Simulation summary

Crystal  Symmetry  System  Functional  Volume [Å³/atom]  experiment
SrAlSiH  P3m1  -  r²SCAN+rVV10  18.9  -
CeMg2Ga2  P4/mmm  -  DFT-r2SCAN  22.4  -
Sc3GaO  Pm-3m  -  r²SCAN+rVV10  16.2  -
L21 Cu2HfAl  -  -  r²SCAN+rVV10  14.5  -
ThCr2Si2-type SrCo2Si2  I4/mmm  -  r²SCAN+rVV10  16.3  -
CeMg2Si2  P4/mmm  -  DFT-r2SCAN  20.9  volume = 20.83 Å³/atom (diffraction)
Ga27SiAs26  F-43m  -  DFT-r2SCAN  22.7  -
ScGa15N16  P3m1  -  r²SCANh  11.5  -
Zn16SbS15  I-43m  non-spin-polarized  DFT-r2SCAN  20.1  -
Ca15CoS16  I4/mmm  -  DFT-r2SCAN  22.6  -
Na7Lu8AuS16  Cm  non-spin-polarized  DFT-HSE06  22.1  -
rock-salt magnesium oxide  -  -  DFT-r2SCAN  9.2  volume = 9.44 Å³/atom (diffraction)
Cu26Sb  Fm-3m  -  DFT-r2SCAN  11.9  -
BaAlGeH  P3m1  -  DFT-PBEsol  20.6  volume = 21.32 Å³/atom (300 K, diffraction)
ScOs3B4  Cmcm  -  r²SCAN+rVV10  10.6  volume = 10.68 Å³/atom (diffraction)
Sr2CuO2I  R-3m  -  r²SCAN+rVV10  23.6  -
Y2SbSe  P4/mmm  -  r²SCAN+rVV10  26.7  -
ScAuSi  P-6m2  -  DFT-r2SCAN  17.7  volume = 17.42 Å³/atom (diffraction)
Ga15AlN16  P3m1  -  r²SCANh  11.2  -
Au2ZrAl  Fm-3m  -  r²SCAN+rVV10  17.9  -
Ca2Ir2Cd  Immm  -  DFT-r2SCAN  21.8  -
Ba2AuO2I  R-3m  -  r²SCAN+rVV10  28.2  -
La2SbTe  P4/mmm  -  r²SCAN+rVV10  34.2  -
La3PbO  Pm-3m  -  r²SCAN+rVV10  25.8  -
Sc2Au  Pnma  -  DFT (LDA)  20.0  -
high-temperature monoclinic bismuth phosphate  -  -  DFT-r2SCAN  13.6  volume = 13.44 Å³/atom (diffraction)
ZrAu2Zn  Fm-3m  -  r²SCAN+rVV10  17.6  -
beta-vanadium pentoxide  -  -  r²SCAN+rVV10  11.1  V2O5 (Pmmn): volume = 12.91 Å³/atom (diffraction)
Na7Lu8PtS16  P1  -  DFT-HSE06  22.0  -
Heusler ScAu2In  -  -  DFT-r2SCAN  19.1  volume = 18.73 Å³/atom (diffraction)
Ca15NiS16  I4/mmm  non-spin-polarized  DFT-r2SCAN  22.6  -